Calculated properties

Sr3BiBr3 [Pm-3m]
functional: WC
remark: without LO-TO splitting
maximum zone-center phonon frequency (no LO-TO splitting): 154 cm^-1

Mg2LaZnP3 [P6_3/mmc]
functional: PET-MAD-S 1.6 (machine-learned potential)
remark: without LO-TO splitting
maximum zone-center phonon frequency (no LO-TO splitting): 396 cm^-1

L10 FePt [P4/mmm], +3% uniaxial strain along [100]
functional: DFT (PBEsol)
remark: without LO-TO splitting
maximum zone-center phonon frequency (no LO-TO splitting): 236 cm^-1

Sr4SnS5 [R-3m]
functional: r2SCAN meta-GGA
remark: without LO-TO splitting
maximum zone-center phonon frequency (no LO-TO splitting): 280 cm^-1

Sn3S2Se4 [P3m1], ε_[0001] = -0.5%, uniaxial
functional: r²SCAN+D3(BJ)
remark: without LO-TO splitting
maximum zone-center phonon frequency (no LO-TO splitting): 325 cm^-1

aluminum niobate [Pnc2], ε_[100] = +0.8%, uniaxial
functional: HSE06 hybrid DFT
remark: without LO-TO splitting
maximum zone-center phonon frequency (no LO-TO splitting): 895 cm^-1

AuH4WNS4 [I-4]
functional: DFT-LDA
remark: without LO-TO splitting
maximum zone-center phonon frequency (no LO-TO splitting): 3164 cm^-1

Ba2CaSbBr2Cl [P4/mmm]
functional: r2SCAN meta-GGA
remark: without LO-TO splitting
maximum zone-center phonon frequency (no LO-TO splitting): 152 cm^-1

VNO [I4_1md]
functional: PET-OMAD-S (machine-learned potential)
remark: without LO-TO splitting
maximum zone-center phonon frequency (no LO-TO splitting): 799 cm^-1

ordered Sn0.1Si0.3Ge0.6 [Cm]
functional: GFN1-xTB (tight binding)
remark: without LO-TO splitting
maximum zone-center phonon frequency (no LO-TO splitting): 348 cm^-1

RuGe2 [C2/m], ε_[100] = -0.5%, uniaxial
functional: DFT (PBEsol)
remark: without LO-TO splitting
maximum zone-center phonon frequency (no LO-TO splitting): 336 cm^-1

TiRh2Ge2 [I4/mmm]
functional: HSE06 hybrid DFT
remark: without LO-TO splitting
maximum zone-center phonon frequency (no LO-TO splitting): 348 cm^-1

Rb4ClBr3 [Pm-3m]
functional: vdW-DF2
remark: without LO-TO splitting
maximum zone-center phonon frequency (no LO-TO splitting): 105 cm^-1

In4Ga3AlAs8 [P-4m2]
functional: DFT (PBEsol)
remark: without LO-TO splitting
maximum zone-center phonon frequency (no LO-TO splitting): 354 cm^-1

TiGeO4 [I-4m2], -3.6% biaxial (110) strain at constant perpendicular cell length
functional: r2SCAN meta-GGA
remark: without LO-TO splitting
maximum zone-center phonon frequency (no LO-TO splitting): 849 cm^-1

CaZn3S4 [Amm2]
functional: SevenNet-0 (machine-learned potential)
remark: without LO-TO splitting
maximum zone-center phonon frequency (no LO-TO splitting): 318 cm^-1

Cu2Zn3O5 [R3m], at the lattice parameters of Cd2Zn3O5
functional: SevenNet-0 (machine-learned potential)
remark: without LO-TO splitting
maximum zone-center phonon frequency (no LO-TO splitting): 381 cm^-1

CoP [I41md]
functional: r2SCAN meta-GGA
remark: without LO-TO splitting
maximum zone-center phonon frequency (no LO-TO splitting): 378 cm^-1

TaWNb2S8 [P3m1]
functional: r²SCAN+D3(BJ)
remark: without LO-TO splitting
maximum zone-center phonon frequency (no LO-TO splitting): 420 cm^-1

Ti4Ni4In2SbP [I-4]
functional: HSE06 hybrid DFT
remark: without LO-TO splitting
maximum zone-center phonon frequency (no LO-TO splitting): 320 cm^-1

RhAsSe [P2_13]
functional: r2SCAN meta-GGA
remark: without LO-TO splitting
maximum zone-center phonon frequency (no LO-TO splitting): 274 cm^-1

CaMgAsCl [R-3m], at 1.5 GPa
functional: r²SCAN+D3(BJ)
remark: without LO-TO splitting
maximum zone-center phonon frequency (no LO-TO splitting): 308 cm^-1

PtAu2Zn3 [P4/mmm]
functional: DFT (PBEsol)
remark: without LO-TO splitting
maximum zone-center phonon frequency (no LO-TO splitting): 196 cm^-1

Mg5ZnTe6 [P-31m], ε_[0001] = -1%, uniaxial
functional: SG4
remark: without LO-TO splitting
maximum zone-center phonon frequency (no LO-TO splitting): 300 cm^-1

AuAsO4 [C2/c]
functional: DFT (PBEsol)
remark: doubtful: it relaxed to a cell whose proportions differ from the given one's by over 8%; without LO-TO splitting
maximum zone-center phonon frequency (no LO-TO splitting): 832 cm^-1

beta-beryllium oxide, +4.5% biaxial (110) strain at constant perpendicular cell length
functional: r²SCAN+D3(BJ)
remark: without LO-TO splitting
maximum zone-center phonon frequency (no LO-TO splitting): 929 cm^-1
measured: unstrained BeO (bromellite, P63mc): highest zone-centre phonon = 1097 cm⁻¹ (Raman)

InGaAsP [P-4m2], -1.5% uniaxial strain along [001]
functional: r2SCAN meta-GGA
remark: without LO-TO splitting
maximum zone-center phonon frequency (no LO-TO splitting): 347 cm^-1

Rb4SSe [P4/mmm], +0.5% biaxial strain in the (001) plane
functional: WC
remark: without LO-TO splitting
maximum zone-center phonon frequency (no LO-TO splitting): 155 cm^-1

Nb3Mo5 [Fmmm]
functional: HSE06 hybrid DFT
remark: without LO-TO splitting
maximum zone-center phonon frequency (no LO-TO splitting): 293 cm^-1

pyrite-type SnO2 [Pa-3], +0.5% uniaxial strain along [111]
functional: rigid-ion Morse (force field)
remark: without LO-TO splitting
maximum zone-center phonon frequency (no LO-TO splitting): 773 cm^-1
measured: unstrained SnO2 (rutile, P42/mnm): highest zone-centre phonon = 776 cm⁻¹ (single crystal, B2g, Raman)

ordered GaSe0.75S0.25 [P6_3mc], +2.4% (0001) biaxial strain
functional: r²SCAN+D3(BJ)
remark: without LO-TO splitting
maximum zone-center phonon frequency (no LO-TO splitting): 318 cm^-1
measured: unstrained GaSe0.75S0.25 (alloy, P-6m2): highest zone-centre phonon = 324.9 cm⁻¹ (300 K, Raman scattering)

KRbAl2Se4 [Pm]
functional: r2SCAN meta-GGA
remark: without LO-TO splitting
maximum zone-center phonon frequency (no LO-TO splitting): 452 cm^-1